With N12, we obtain for copper titanate (P-1, no. 2) a highest spin magnetic moment among all atomic sites of 0.495 μ_B. Calculations on a (010) slab of SrVO3 (P21/m, no. 11) (thickness t = 4.0 Å) with r2SCAN yield a highest spin magnetic moment among all atomic sites of 0.766 μ_B. Measurements on PbFe0.5Nb0.5O3 (alloy, rhombohedral perovskite, R3) find an ordered moment of 2.55 μB (polycrystal, for Fe, 4.2 K, neutron diffraction). With r2SCAN, we obtain for Pb2FeNbO6 (Fm-3m, no. 225) a highest spin magnetic moment among all atomic sites of 4.137 μ_B. With BLYP, we obtain for a neutral N vacancy (site 1 of 2) in Sr3VN3 (Cmcm) (28-atom cell) (remark: doubtful: differences from other cells or methods may come from unequal k-meshes, smearings or other settings) a highest spin magnetic moment among all atomic sites of 0.598 μ_B. Calculations on a neutral Sb vacancy (site 2 of 2) in In2Al5As5Sb2 (Cm) (42-atom cell) with r2SCAN+D4 yield a highest spin magnetic moment among all atomic sites of 0.090 μ_B. Calculations on a (110) slab of Ra2LaOsO6 (Fm-3m, no. 225) (thickness t = 6.1 Å) with r2SCAN (remark: not the ground state) yield a highest spin magnetic moment among all atomic sites of 1.384 μ_B. Calculations on CuFeI4 (C2) with r2SCAN+rVV10 yield a highest spin magnetic moment among all atomic sites of 3.714 μ_B. With HISS, we obtain for SrCrMn2F8 (Cmmm, no. 65) (remark: not the ground state) a highest spin magnetic moment among all atomic sites of 4.480 μ_B. Calculations on a (11-20) slab of nickel trifluoride (R-3, no. 148) (thickness t = 4.8 Å) with PBEsol yield a highest spin magnetic moment among all atomic sites of 0.756 μ_B. With HSE12s, we obtain for NpOS (P4/nmm, no. 129) a highest spin magnetic moment among all atomic sites of 2.730 μ_B. Calculations on Au_Cu in copper niobate (P-1, no. 2) (1 of 4 replaced) with r2SCAN (remark: not the ground state) yield a highest spin magnetic moment among all atomic sites of 0.683 μ_B. Calculations on CaFeTaO5 (C2/c, no. 15) with LDA yield a highest spin magnetic moment among all atomic sites of 3.703 μ_B. Calculations on a (001) slab of Np2Se5 (P42/nmc, no. 137) (thickness t = 5.2 Å) with rVV10 (remark: doubtful: the k-mesh, or the interpolation on it, may be too coarse) yield a highest spin magnetic moment among all atomic sites of 3.437 μ_B. Calculations on a (100) slab of BaLaNiRuO6 (I-4, no. 82) (thickness t = 11.1 Å) with PBEsol yield a highest spin magnetic moment among all atomic sites of 1.479 μ_B. With HSEsol, we obtain for a (100) slab of EuFCl (P4/nmm, no. 129) (thickness t = 4.0 Å) a highest spin magnetic moment among all atomic sites of 6.736 μ_B. Calculations on Pb_Na (site 2 of 2) in Na3LiI4 (Cmmm, no. 65) (1 of 12 replaced) with r2SCAN (remark: doubtful: two programs disagree under PBEsol) yield a highest spin magnetic moment among all atomic sites of 0.462 μ_B. Calculations on Ba4Sr4Ge4AsSe15 (Cm, no. 8) with r2SCAN yield a highest spin magnetic moment among all atomic sites of 0.385 μ_B. Calculations on LaCrS3 (Pnma, no. 62) with HISS yield a highest spin magnetic moment among all atomic sites of 3.002 μ_B. Experimentally, Li3SbNi2O6 (C2/m) has an ordered moment of 1.62 μB (for Ni, at a low temperature, by neutron diffraction, on a powder). With r2SCAN+rVV10, we obtain for Li3SbNi2O6 (C2/m) a highest spin magnetic moment among all atomic sites of 1.658 μ_B. Calculations on K2PuCl6 (C2/m, no. 12) with TASK yield a highest spin magnetic moment among all atomic sites of 4.476 μ_B. When NiC2N2S2 (C2/m) is measured, the ordered moment is 1.75 μB (for Ni, at 1.5 K, by neutron diffraction, on a powder). With PBEsol+SOC, we obtain for NiC2N2S2 (C2/m, no. 12) a highest spin magnetic moment among all atomic sites of 1.289 μ_B and a magnitude of the largest atomic orbital magnetic moment of 0.102 μ_B. With vdW-DF-C09, we obtain for a (100) slab of manganese aluminum germanide (Pnma, no. 62) (thickness t = 9.3 Å) a highest spin magnetic moment among all atomic sites of 3.521 μ_B. Calculations on FeCuSb2Te2 (Pmc21, no. 26) with HSE06 (remark: not the ground state) yield a highest spin magnetic moment among all atomic sites of 2.952 μ_B and an excess enthalpy over a mechanical mixture of Pnma CuSbTe and Pnma FeSbTe of -4.516 meV atom⁻¹. With r2SCAN, we obtain for a (11-20) slab of KGeVCl6 (P312, no. 149) (thickness t = 9.8 Å) (remark: doubtful: the result may have an error that comes from the set-up or the analysis) a highest spin magnetic moment among all atomic sites of 1.819 μ_B.